{"formula": "L12 Ni3Pt", "sg": "Pm-3m", "xc": "r2SCAN", "volume per atom [Å^3/atom]": 11.9}
{"formula": "TiZr2HfO8", "sg": "Pmm2, orthorhombic", "case": "at a pressure of 12 GPa", "xc": "CHGNet 0.3.0 (machine-learned potential)", "volume per atom [Å^3/atom]": 10.3}
{"formula": "bcc Ag", "xc": "PBE", "volume per atom [Å^3/atom]": 18.0, "experimental value": "Ag (Fm-3m): volume = 17.05 Å³/atom (293 K, diffraction)"}
{"formula": "AlGa2InO6", "sg": "R3, rhombohedral", "case": "-0.5% biaxial strain parallel to (0001)", "xc": "PBE", "volume per atom [Å^3/atom]": 10.4}
{"formula": "VTaS5", "sg": "I4mm, tetragonal", "xc": "PET-MAD-S 1.6 (machine-learned potential)", "volume per atom [Å^3/atom]": 31.6}
{"formula": "ZnCoFeSi", "sg": "F-43m, cubic", "case": "at a pressure of 3 GPa", "xc": "PET-OMat-S (machine-learned potential)", "volume per atom [Å^3/atom]": 11.8}
{"formula": "Sn2Pb3O7", "sg": "I4/mmm, tetragonal", "xc": "PBEsol", "volume per atom [Å^3/atom]": 14.4}
{"formula": "MoN", "sg": "P63/mmc, hexagonal", "case": "+1.6% [0001] uniaxial strain", "xc": "PBEsol", "volume per atom [Å^3/atom]": 9.9, "experimental value": "unstrained MoN (P63mc): volume = 10.01 Å³/atom (diffraction)"}
{"formula": "GaIn3Se2S2", "sg": "P3m1, trigonal", "xc": "PBE+D3(BJ)", "volume per atom [Å^3/atom]": 26.6}
{"formula": "AlGaZnSe4", "sg": "I-4, tetragonal", "xc": "PET-OMat-S+D3(BJ) (machine-learned potential)", "volume per atom [Å^3/atom]": 23.7}
{"formula": "Cs2CoSiO4", "sg": "Cmc21", "case": "spins alternating (001) planes", "xc": "PBEsol", "volume per atom [Å^3/atom]": 18.0, "experimental value": "Cs2CoSiO4 (Cmc21): volume = 18.46 Å³/atom (diffraction)"}
{"formula": "MoTaN2", "sg": "Imm2, orthorhombic", "xc": "PET-OMat-S (machine-learned potential)", "volume per atom [Å^3/atom]": 10.6}
{"formula": "Ti2SnZrPb2Sr2O12", "sg": "I4mm, tetragonal", "case": "-3% biaxial strain parallel to (110)", "xc": "CHGNet 0.3.0 (machine-learned potential)", "volume per atom [Å^3/atom]": 13.0}
{"formula": "α-cristobalite SiO2", "sg": "P43212", "case": "at 2.5 GPa", "xc": "Tersoff (force field)", "volume per atom [Å^3/atom]": 14.5, "experimental value": "SiO2 (P41212) at ambient pressure: volume = 14.40 Å³/atom (338 K, diffraction)"}
{"formula": "Na3Ag2", "sg": "P4/mmm", "case": "at 2 GPa", "xc": "PBEsol", "volume per atom [Å^3/atom]": 21.9}
{"formula": "SnAl22Eu6", "sg": "Fm-3m, cubic", "xc": "PBE+U", "volume per atom [Å^3/atom]": 21.9}